Compound, Space group, System, Functional, Remark, Computed smallest direct gap [eV], experiment
CdSn2O5, Cmcm, -, PBE0, -, 2.644, -
Hf1 S2 Se2 Sn1, -, sheet, hybrid DFT (HSE06), doubtful: the gap is so narrow that the bands may be crossed or inverted, 1.004, -
InPS4, I-4, -0.75% biaxial strain in the (100) plane, HSE06@PBE, -, 3.522, unstrained InPS4 (I-4): band gap 3.44 eV
Cd4 S1 Se2 Te1, "Pm, #6", [010] axis strained uniaxially by +0.75%, HSE06@PBE, -, 0.984, -
ZrSnS4, P2/m, at 1.5 GPa, hybrid DFT (HSE06), -, 1.178, -
Ge2 Sb1 Sc1 Te5, "P3m1, #156", -, HSE03, -, 0.589, -
Cd1 O2 Sn1, "P4/nmm, #129", -, r2SCAN+rVV10, -, 1.426, -
Cd1 Mg1 Se4 Zn2, "P3m1, #156", -, HSE06@PBE, -, 1.967, -
ordered Hf0.5Zr0.5O2, "Cm, #8", in the HfTiO4 lattice, DFT-PBEsol, -, 4.760, -
ilmenite-type ZnGeO3, "R-3, #148", -, DFT-PBE, -, 2.606, -
In8 S2 Se3 Te3, "P3m1, #156", [1-100] axis strained uniaxially by -2.4%, HSE06@PBE, -, 0.738, -
Te2 W1, -, sheet, HSE06@PBE, -, 1.487, -
zinc-blende ZnO, -, -, hybrid DFT (HSE06), -, 2.227, band gap 3.27 eV (zinc blende)
MgGeN2, R-3m, -, PBE0@PBE, -, 4.842, "MgGeN2 (Pna21): band gap 4.28 eV (film, optical transmittance)"
Ca2 F1 Sb1, "P4/mmm, #123", -, DFT (r2SCAN), -, 0.364, -
O2 Zr1, "Pca2_1, #29", -, DFT-PBE, -, 3.964, "O2 Zr1 (monoclinic, P21/c): smallest direct gap 5.3 eV (electron energy loss spectroscopy)"
LaYAl2O6, P-3m1, -, PBE+SOC, -, 3.807, -
Sc2InGaO6, P-3m1, "+2% biaxial strain in the (0001) plane, other dimensions held", r2SCAN0, -, 4.473, -
BiSbTe3, R3m, -, PBEsol+D3(BJ), doubtful: the gap is so narrow that the bands may be crossed or inverted, 0.067, -
Bi1 S1 Sc1 Te2, -, "sheet, isotropic in-plane strain of +3%", DFT-PBE, -, 0.852, -
monoclinic WO3, "P2_1/c, #14", "under biaxial strain of +2% in the (001) plane, other dimensions fixed", DFT (r2SCAN), -, 1.320, "unstrained WO3 (P21/c): smallest direct gap 3.5 eV (direct optical gap, photoelectrochemical)"
B2 O7 Pb1 Sc2, "R32, #155", -, WC, -, 4.246, -
Ba1 O6 Pb1 Zr2, "P4/mmm, #123", [110] axis strained uniaxially by -4.5%, DFT-PBEsol, -, 3.115, -
Ag2 C2 Mg1 O6, "R-3, #148", -, hybrid DFT (HSE06), -, 3.532, -